DFT results

- Na$_{2}$HF [#123]: SevenNet-l3i5+D3(BJ) (machine-learned potential) volume per atom 12.6 Å^3/atom
- ordered Cd$_{0.25}$Mg$_{0.25}$Zn$_{0.5}$S$_{0.75}$Se$_{0.25}$ [#8]: PET-OMAD-S (machine-learned potential) volume per atom 22.1 Å^3/atom
- MnGaGe [P4/nmm]: PBE volume per atom 15.2 Å^3/atom
- NiPdGeSi [#31]: r2SCAN volume per atom 14.1 Å^3/atom
- gallium monosulfide (GaS) [#58]: PBEsol volume per atom 20.0 Å^3/atom [experiment: GaS (P63/mmc): volume = 21.57 Å³/atom (diffraction)]
- hexagonal Na3Bi [P63/mmc]: PBEsol volume per atom 29.0 Å^3/atom
- bismuth oxysulphide (Bi$_{2}$O$_{2}$S) [#139]: SevenNet-0 (machine-learned potential) volume per atom 18.1 Å^3/atom
- Ga$_{2}$NAs [#160]: PBE volume per atom 18.1 Å^3/atom
- Ti$_{2}$HfN$_{3}$ [#15]: PET-OMat-S (machine-learned potential) volume per atom 10.4 Å^3/atom
- ordered Cd$_{0.5}$Mg$_{0.25}$Zn$_{0.25}$Se$_{0.375}$Te$_{0.625}$ [#6]: r2SCAN volume per atom 30.5 Å^3/atom
- ordered CdS$_{0.5}$Te$_{0.25}$Se$_{0.25}$ [#6]: PBEsol volume per atom 27.8 Å^3/atom
- ZnCd$_{2}$SeTe$_{2}$ [#156]: PET-OMAD-S (machine-learned potential) volume per atom 30.1 Å^3/atom
- ordered Al$_{0.125}$In$_{0.125}$Ga$_{0.75}$P$_{0.5}$As$_{0.5}$ [#1]: PBE+D3(BJ) volume per atom 22.4 Å^3/atom
- elemental silicon-I: PBE volume per atom 20.7 Å^3/atom [experiment: volume = 20.02 Å³/atom (298 K, diffraction)]
- ordered Hf$_{0.75}$Zr$_{0.25}$S$_{1.25}$Se$_{0.75}$ [#6]: r²SCAN+D3(BJ) volume per atom 23.5 Å^3/atom
- Pb$_{2}$La$_{3}$Ca$_{3}$ [#166]: r2SCAN volume per atom 32.9 Å^3/atom